Calculated properties

With GGA-PBEsol, we obtain for ordered Mg0.5Zn0.25Hg0.25F (P2/m) a calculated band gap of 0.00 eV.
With HSE06+D3(BJ), we obtain for orthorhombic SiP2 (Pnma) a calculated band gap of 1.98 eV. When SiP2 (Pnma) is measured, the optical gap is 2.06 eV (5.5 K, A-exciton photoluminescence).
With r2SCAN+SOC, we obtain for ordered Sr1.5Ca0.5RhAgN (Fmmm) a calculated band gap of 0.00 eV.
With MS1, we obtain for a (100)-oriented surface of Nb2Al3 intermetallic (C2/m) (6.9 Å thin film) a calculated band gap of 0.00 eV.
Calculations on a (001)-oriented surface of titanium vanadium oxide Ti3VO8 (Immm) (9.7 Å thin film) with PBEsol+DMFT yield a calculated band gap of 0.00 eV.
With GW (G₀W₀@r2SCAN), we obtain for ZnGeWO6 (P-31c) a calculated band gap of 3.81 eV.
Calculations on V3Mo8 intermetallic (C2/m) with HSE yield a calculated band gap of 0.00 eV.
Calculations on a (100)-oriented surface of Ir2Pt intermetallic (I4/mmm) (9.6 Å thin film) with HSEsol+SOC yield a calculated band gap of 0.00 eV.
With GGA-PBEsol, we obtain for a (001)-oriented surface of magnesium zirconium antimonide MgZrSb (I4/mmm) (14.7 Å thin film) a calculated band gap of 0.00 eV.
Calculations on Ag2TeI4(100) (I4/m) (12.0 Å thin film) with HSE yield a calculated band gap of 1.84 eV.
Calculations on a (100)-oriented surface of Nb6NiCu intermetallic (I4/mmm) (11.6 Å thin film) with HISS yield a calculated band gap of 0.00 eV.
Calculations on a slab model of the (100) surface of yttrium gold copper silicide YAuCuSi2 (roughly 10 Å in thickness, outermost Au sites occupied by Ag) with HISS yield a calculated band gap of 0.00 eV.
Calculations on a (110)-oriented surface of La5Cu4Zn intermetallic (P4/mmm) (5.1 Å thin film) with HSE yield a calculated band gap of 0.00 eV.
With HSE, we obtain for a sheet of CoTeBr (C2/m) (2 layers) a calculated band gap of 1.66 eV.
Calculations on SrLaAuGe (F-43m) with r2SCAN+SOC yield a calculated band gap of 0.00 eV.
Calculations on a (0001)-oriented surface of Pt2Cu intermetallic (P63/mmc) (19.7 Å thin film) with r2SCAN+D3(BJ)-ATM yield a calculated band gap of 0.00 eV.